When CoLaH6 (#166) is calculated with PET-OMat-S (machine-learned potential), the compression modulus is 68 GPa.
We ran HSE06 on PtRh2Al4 (Cmmm) (remark: doubtful: it includes the strain energy of another functional's geometry) and found that its ΔEf is -1.16 eV/atom.
When AlTi2Sb3 (#115) is calculated with HSE06 (remark: doubtful: it includes the strain energy of another functional's geometry), the ΔEf is -0.44 eV/atom.
When ZnPdLa2As2O2 (#115) is calculated with MACE-MPA-0 (machine-learned potential) (remark: without LO-TO splitting), the highest phonon wavenumber at q = 0 (without LO–TO splitting) is 398 cm-1.
We ran r2SCAN on ordered Ca2Si0.5Ge0.5O4 (#22) and found that its ΔEf is -3.04 eV/atom.
When ordered In0.6Al0.4P0.6Sb0.4 (#160) (lattice fixed to that of In3Al2P3As2) is calculated with TASK, the computed minimum direct band gap is 0.788 eV.
When CdRhNiHg (F-43m) is calculated with rSCAN, the computed energy band gap is 0.00 eV.
When InCd2KSe2S2 (#42) is calculated with PBEsol, the ΔEf is -0.69 eV/atom.
We ran vdW-DF2 on SnTiBa2O6 (#225) and found that its computed energy band gap is 1.86 eV.
When CoFe2 (#164) ((0001)-plane biaxial strain: +3%, cell clamped out of plane) is calculated with PBEsol+DMFT, the largest persistent d-electron local moment in the paramagnet is 2.411 μB and the instantaneous d-shell moment (maximum over sites) is 2.681 μB.
We ran r2SCAN on RbHS (#63) (P = 1.5 GPa) and found that its volume is 23.5 A^3/atom.
We ran PET-OMat-S (machine-learned potential) on PtV (#123) (uniaxial strain ε = +1% along [001]) and found that its E_strain is 1.230 meV per atom and its tension-positive uniaxial stress is 2.769 GPa.
We ran HSE06 on TaAu5 (Amm2) and found that its computed energy band gap is 0.00 eV.
When Fe2AsPTe2 (#2) is calculated with HSE06, the volume is 16.9 A^3/atom.
We ran LDA on CuAgCaSi2 (#119) and found that its lowest Γ-point phonon frequency excluding acoustic modes (imaginary reported as negative) is 104.0 cm-1.
We ran HSE06 on LiCsS (#194) and found that its computed minimum direct band gap is 3.350 eV.
When V3Ta2 (#69) (P = 12 GPa) is calculated with GAM, the density of electronic states g(E) within roughly 0.2 eV on either side of the Fermi level is 1.425 states/eV per atom.
When Hf3TeSe2H3I3 (#8) is calculated with HSE06+D3, the computed energy band gap is 2.34 eV.
When TlAgTe (#62) is calculated with PBEsol (remark: without LO-TO splitting), the highest phonon wavenumber at q = 0 (without LO–TO splitting) is 142 cm-1.
We ran LAK on MoSeTe (#6) and found that its directionally averaged hole effective mass (harmonic mean) is 1.204 mₑ.
We ran r²SCAN+rVV10 on Cu2TeI5Br (P1) and found that its electron effective mass is 0.49 mₑ.
We ran r2SCAN on BaPtP (P-6m2) and found that its ab-plane electron-phonon resistivity at 300 K is 31.01 μΩ cm, its c-axis resistivity due to electron-phonon scattering at 300 K is 739.6 μΩ cm, its λep is 0.784 and its electron MFP at 300 K is 3.776 nm.
We ran r2SCAN on ZnSnS2 (#5) and found that its ΔEf is -0.61 eV/atom.
We ran vdW-DF-cx on W2C3 (P63/mmc) and found that its computed energy band gap is 0.00 eV.
When MgBeZn2Te4 (R3m) (-1.6% biaxial strain in the (10-10) plane) is calculated with TASK, the computed energy band gap is 2.99 eV.
When TiCu2Sn (P4/mmm) is calculated with SevenNet-l3i5 (machine-learned potential), the ΔEf is -0.06 eV/atom.
Experiment gives TeO2 (phase not stated) a density of 5.91 g/cm³ (one of two forms listed, form not named). We ran PBEsol on TeO2 (Ima2) and found that its lattice parameter a is 6.920 Å, its unit-cell parameter b is 13.07 Å, its length of lattice vector c is 4.340 Å, its ρ_calc is 5.400 g/cm³ and its average nearest-neighbor distance is 1.900 Å.
When PuCs2Cl6 (#164) is calculated with PBE0, the largest single-site spin moment (m_max) is 4.238 μB.
When IrRuCuAl (F-43m) is calculated with PBEsol, the Debye temperature from elastic constants is 421.8 K.
When BAl2P3 (#71) is calculated with PBEsol (remark: doubtful: it relaxed to a cell whose proportions differ from the given one's by over 8%), the volume is 13.7 A^3/atom.
We ran PET-OMat-S (machine-learned potential) on Mo2PtRh (Cmmm) (remark: without LO-TO splitting) and found that its highest phonon wavenumber at q = 0 (without LO–TO splitting) is 215 cm-1.
When PtMn3 (Pm-3m) is measured, the ordered moment is 3 μB (for Mn, 77 K, neutron powder diffraction). We ran mBEEF on Cu3Au-type PtMn3 and found that its density of electronic states g(E) within roughly 0.2 eV on either side of the Fermi level is 0.779 states/eV per atom, its mean Fermi velocity ⟨vF⟩ is 2.975 10⁵ m/s, its electron spin polarization in an energy window around EF is -71.39 % and its largest single-site spin moment (m_max) is 4.027 μB.